Computed values

Ir2WTiO8 (space group Pm)
functional: DFT (PBEsol)
D(E) averaged from about 0.4 eV below to about 0.4 eV above EF: 0.404 states/eV per atom

CuGaS2 (space group P3m1), ε_biax = +2% in the (10-10) plane
functional: DFT-LDA
remark: doubtful: the average over energy may be far from the value at the Fermi level itself, and can even change the other way
D(E) averaged from about 0.2 eV below to about 0.2 eV above EF: 0.177 states/eV per atom

cubic perovskite CsCdF3, ε_biax = -0.8% in the (001) plane
functional: PET-OMAD-S+D3(BJ) (machine-learned potential)
average volume per atom: 17 A^3/atom

GePb3 (space group P-4m2)
functional: DFT (PBE)
remark: doubtful
average vF: 5.463 10⁵ m/s

ScInN2 (space group R-3m), (0001)-plane biaxial strain: +3.6%, cell clamped out of plane
functional: PET-OMat-S (machine-learned potential)
lowest optical phonon frequency at Γ (imaginary shown as negative): 107.0 cm-1

MoWS4 (space group P-6m2), -1% biaxial strain in the (0001) plane
functional: GFN1-xTB (tight binding)
remark: doubtful: it relaxed to a cell whose proportions differ from the given one's by over 8%
elastic strain energy: 2.350 meV/atom
direction-averaged in-plane stress σip (positive for tension): -2.217 GPa

Ba4Ni9In13 (space group P-6m2)
functional: DFT (PBE)
max. atomic spin moment ms: 0.000 μB

SiGe7 (space group P-43m), ε_biax = -0.8% in the (111) plane
functional: DFT (PBEsol)
cell length a: 5.628 Å
theoretical density: 4.998 g/cm³
average distance from each atom to its closest neighbor: 2.422 Å
shortest bond length from Ge to its first coordination sphere: 2.406 Å
longest Ge bond length in the first coordination shell: 2.455 Å
strain perpendicular to the (111) plane: 0.326 %

CuSn3O4 (space group P4mm), (001)-plane biaxial strain: +1.6%, cell clamped out of plane
functional: r²SCAN+D3(BJ)
average distance from each atom to its closest neighbor: 2.133 Å
shortest bond length from Sn to its first coordination sphere: 2.223 Å
longest Sn bond length in the first coordination shell: 2.248 Å

TiNiCo2Si2 (space group P21/c), strained +2.4% in shear between [100] and [010]
functional: DFT (PBEsol)
D(E) averaged from about 0.4 eV below to about 0.4 eV above EF: 0.749 states/eV per atom
elastic strain energy: 2.044 meV/atom
shearing stress (τ): 2.284 GPa

hcp Sn
functional: WC
average volume per atom: 26 A^3/atom
experiment: Sn (I41/amd): volume 27.05 Å³/atom (diffraction)

MgZn3Se2Te2 (space group P3m1)
functional: DFT-LDA
remark: doubtful: it includes the strain energy of another functional's geometry
formation energy per atom: -0.5 eV/atom

Na4Cd2CS2 (space group P4/mmm)
functional: DFT-LDA
remark: doubtful: it includes the strain energy of another functional's geometry
formation energy per atom: -0.1 eV/atom

high quartz (SiO2), -2% [11-20] uniaxial strain
functional: Vashishta (force field)
average volume per atom: 13 A^3/atom
experiment: unstrained SiO2 (P6222): volume 13.23 Å³/atom (diffraction)

Al3GaSb4 (space group P-43m), ε_biax = -2% in the (001) plane
functional: DFT (PBE)
average volume per atom: 30 A^3/atom

AgCu2Sn (space group F-43m)
functional: SevenNet-0 (machine-learned potential)
formation energy per atom: 0.1 eV/atom

Mg5ZnSe6 (space group Cmmm)
functional: PBEsol+D3
reciprocal of the direction-averaged inverse hole effective mass: 0.503 mₑ

NbSSe, sheet
functional: r2SCAN meta-GGA
remark: doubtful
workfunction: 5.8 eV

Mo3NiC3 (space group Cmcm)
functional: DFT (PBE)
max. atomic spin moment ms: 0.000 μB

PtO8ICl (space group R3)
functional: r²SCAN+rVV10
theoretical density: 5.140 g/cm³
average distance from each atom to its closest neighbor: 1.688 Å
cell length a: 4.994 Å
unit-cell edge length c: 21.79 Å
average of the 6 shortest interatomic distances from the Pt site: 2.082 Å

fcc Ir
functional: DFT (PBE)
average volume per atom: 15 A^3/atom
experiment: volume 14.15 Å³/atom (diffraction)

rhombohedral Cr2S3
functional: HSE03
computed smallest direct gap: 1.140 eV
max. atomic spin moment ms: 2.745 μB
experiment: band gap 0.98 eV (powder, UV-Vis absorption), ordered moment 1.72 μB (β, for Cr, 4.2 K, Cr I site)

SnO, nanosheet
functional: DFT-LDA
remark: doubtful: it relaxed to a cell whose proportions differ from the given one's by over 8%
electron affinity (EA): 3.3 eV

AgCu7O4 (space group R-3m)
functional: DFT (PBE)
computed smallest direct gap: 0.371 eV

GeInSbTe4 (space group I-4m2), same cell size and shape as GeBiSbTe4
functional: DFT (PBE)
average distance from each atom to its closest neighbor: 2.988 Å
average of the 6 shortest interatomic distances from the In site: 3.048 Å

TaNb4N5 (space group C2/m)
functional: r2SCAN meta-GGA
formation energy per atom: -1.2 eV/atom

Ti (space group Im-3m)
functional: r2SCAN meta-GGA
average volume per atom: 17 A^3/atom
experiment: volume 17.68 Å³/atom (298 K, diffraction)

CsInMoWO8 (space group P3m1)
functional: DFT (PBE)
theoretical density: 4.206 g/cm³
average distance from each atom to its closest neighbor: 1.940 Å
cell length a: 5.945 Å
unit-cell edge length c: 8.457 Å
average of the 6 shortest interatomic distances from the In site: 2.157 Å

BiSbS3 (space group P21/m)
functional: PBE+D3(BJ)
bulk modulus B0: 33 GPa

VNbO4 (space group Cmmm), ε_biax = +1.5% in the (001) plane
functional: DFT (PBEsol)
total magnetic moment per atom: 0.3 μB per atom

rocksalt TiN
functional: DFT (PBE)
D(E) averaged from about 0.2 eV below to about 0.2 eV above EF: 0.429 states/eV per atom
average vF: 6.955 10⁵ m/s

CSi7 (space group P3m1)
functional: GFN1-xTB (tight binding)
remark: without LO-TO splitting
highest optical phonon frequency at Γ: 632 cm-1